How well do first-principles methods describe BaGe4O9 (P321)?

Lattice constant a
- calculated, r2SCAN meta-GGA: 11.65 Å
- experiment: 11.61 Å (X-ray powder diffraction)

Lattice constant c
- calculated, r2SCAN meta-GGA: 4.755 Å
- experiment: 4.74 Å (X-ray powder diffraction)